Simulation summary

CrNi3Tl2Se4 in P-4m2, +0.5% uniaxial strain along [001]
functional: SevenNet-0 (machine-learned potential)
remark: doubtful: it relaxed to a cell whose proportions differ from the given one's by over 8%
volume: 20.6 Å³ per atom

WZ indium monophosphide
functional: GW (G0W0@LDA)
computed band gap: 1.02 eV
experimental value: InP (P63mc): band gap = 1.42 eV (nanostructure, 300 K, photoluminescence)